Formula	Symmetry	Functional	Mean atomic volume [Å3/atom]	observed
rock-salt GeSe	No. 225	DFT-PBEsol	21.4	GeSe (Pnma): volume 22.91 Å³/atom (diffraction)